DFT results

We ran HSE on SrAlBi2 [P4/mmm, No. 123] and found that its volume is 29.3 Å³ per atom.
When Ga2Se2Te [I41md, No. 109] is calculated with GGA-PBEsol, the volume is 28.3 Å³ per atom. In experiments on it, the volume is 28.26 Å³/atom (diffraction).
We ran r²SCAN on Co8FeAg [P2/m] (1 + 1 superlattice) and found that its volume is 11.6 Å³ per atom.
We ran GGA-PBEsol on Hf4ZrTiN2 [Cmmm, No. 65] (1 + 1 superlattice) and found that its volume is 16.6 Å³ per atom.
We ran PET-OMat-S (machine-learned potential) on CuNiAlB2 [Cmmm, No. 65] (1 + 1 superlattice) and found that its volume is 10.0 Å³ per atom.
We ran WC on MgAuB4 [P6/mmm, No. 191] (2 + 2 superlattice) and found that its volume is 10.0 Å³ per atom.
When Hf3Zr3GeBi2 [P-6, No. 174] (1 + 1 superlattice) is calculated with GGA-PBEsol, the volume is 21.9 Å³ per atom.
When HfZrNi2Au2Si4 [P-4m2, No. 115] (1 + 1 superlattice) is calculated with GGA-PBEsol, the volume is 15.0 Å³ per atom.